Computed values

calcite-type barium carbonate / r²SCAN / bulk modulus B0: 57 GPa; vs expt.: BaCO3 (Pnma): bulk modulus 48 GPa (powder, high-pressure X-ray diffraction)
Cu1 Fe1 Ni1 O5 Sn1 [Pmn21] / r²SCAN+U / bulk modulus B0: 169 GPa